Computed values

Crystal; Symmetry; System; Method; Volume [Å³ per atom]; experiment
tetragonal Co3MoRu3Ti; P4mm, No. 99; -; DFT (PBEsol); 12.5; -
tetragonal As3KZn4; P4/mmm, No. 123; -; PET-OMAD-S (machine-learned potential); 21.1; -
tetragonal HfO6Pb2Zr; P4mm, No. 99; -; SevenNet-0 (machine-learned potential); 14.9; -
orthorhombic Mo2W; Fmmm, No. 69; -; DFT (PBE); 15.9; -
scheelite-type LuO4V; I41/a, No. 88; -; PW91; 11.6; LuO4V (I41/amd): volume 12.80 Å³/atom (298 K, diffraction)
α-P2W; -; -; DFT (PBE); 14.8; volume 14.60 Å³/atom (diffraction)
rock-salt LiCl; Fm-3m; -; DFT-LDA; 15.3; volume 17.00 Å³/atom (diffraction)
orthorhombic S4SnV; Cmmm, No. 65; external pressure of 1.5 GPa; PET-OMat-S (machine-learned potential); 20.6; -
cubic Ge3N4; I-43d, No. 220; -; PET-OMAD-S+D3(BJ) (machine-learned potential); 11.1; -
trigonal CHfNNb; P3m1, No. 156; -; DFT (PBEsol); 11.5; -
monoclinic PtS2SnTe2; P2/m, No. 10; -1.5% (001) biaxial strain; DFT (PBEsol); 23.6; -
fcc Mo; -; -; spline MEAM (force field); 15.2; Mo (Im-3m): volume 15.58 Å³/atom (diffraction)